Simulation summary

When ZrPd2In in Fm-3m is calculated with r2SCAN, the density is 9.763 g/cm³, the mean distance to the nearest neighbour is 2.849 Å, the lattice constant a is 6.581 Å and the mean distance from the Zr site to its 8 nearest neighbours is 2.849 Å. When it is measured, a = 6.536 Å (polycrystal, powder XRD). When rhombohedral Ge2Ga2Se5 in R3m is calculated with rVV10, the density is 5.291 g/cm³, the mean distance to the nearest neighbour is 2.620 Å, the lattice constant a is 3.848 Å, the lattice constant c is 49.89 Å and the mean distance from the Ga site to its 6 nearest neighbours is 2.709 Å. When hexagonal AlTi4GeN2 in P-6m2 is calculated with r2SCAN, the density is 5.141 g/cm³, the mean distance to the nearest neighbour is 2.252 Å, the lattice constant a is 2.993 Å, the lattice constant c is 13.29 Å and the mean distance from the Al site to its 12 nearest neighbours is 2.909 Å. We ran r2SCAN on D022 TaPd3 in I4/mmm and found that its density is 13.68 g/cm³, its mean distance to the nearest neighbour is 2.754 Å, its lattice constant a is 3.895 Å, its lattice constant c is 8.006 Å and its mean distance from the Pd site to its 12 nearest neighbours is 2.780 Å. In experiments on it, a = 3.88, c = 7.978 Å (D022). We ran PBEsol on monoclinic CdNa2GeSeS3 in Cm and found that its density is 3.921 g/cm³, its mean distance to the nearest neighbour is 2.478 Å, its lattice constant a is 6.515 Å, its lattice constant b is 10.24 Å, its lattice constant c is 6.017 Å and its β of the conventional cell is 121.0 °. When tetragonal AlAgCu2S4 in I-42m is calculated with PBEsol, the density is 4.327 g/cm³, the mean distance to the nearest neighbour is 2.278 Å, the lattice constant a is 5.365 Å, the lattice constant c is 10.40 Å and the mean distance from the Cu site to its 4 nearest neighbours is 2.253 Å. When tetragonal NbTiGe in P4/nmm is calculated with r2SCAN, the density is 7.228 g/cm³, the mean distance to the nearest neighbour is 2.647 Å, the lattice constant a is 3.648 Å, the lattice constant c is 7.367 Å and the shortest distance from Nb to another atom is 2.694 Å. When trigonal ZnHgCdSe3 in P3m1 is calculated with r2SCAN, the density is 6.321 g/cm³, the mean distance to the nearest neighbour is 2.558 Å, the lattice constant a is 4.223 Å, the lattice constant c is 10.46 Å and the mean distance from the Se site to its 4 nearest neighbours is 2.599 Å. We ran PBEsol on hexagonal YC2 in P6/mmm and found that its density is 6.522 g/cm³, its mean distance to the nearest neighbour is 1.982 Å, its lattice constant a is 2.917 Å, its lattice constant c is 3.902 Å and its mean distance from the C site to its 3 nearest neighbours is 1.684 Å. In experiments on YC2 (CaC2 type, I4/mmm), the density is 4.528 g/cm³. We ran r2SCAN on monoclinic Zr6Mo2TiN3 in C2/m and found that its density is 6.833 g/cm³, its mean distance to the nearest neighbour is 2.124 Å, its lattice constant a is 5.242 Å, its lattice constant b is 10.07 Å, its lattice constant c is 7.725 Å and its β of the conventional cell is 98.71 °. When Pb2SnSe3 in Pmmn is calculated with PBEsol, the density is 7.728 g/cm³, the mean distance to the nearest neighbour is 2.993 Å, the lattice constant a is 4.263 Å, the lattice constant b is 12.81 Å, the lattice constant c is 6.059 Å and the mean distance from the Se site to its 6 nearest neighbours is 3.022 Å. We ran r2SCAN on tetragonal ordered MgS0.8Se0.2 in I4/mmm and found that its density is 2.999 g/cm³, its mean distance to the nearest neighbour is 2.586 Å, its lattice constant a is 3.722 Å, its lattice constant c is 26.28 Å and its mean distance from the Mg site to its 6 nearest neighbours is 2.631 Å.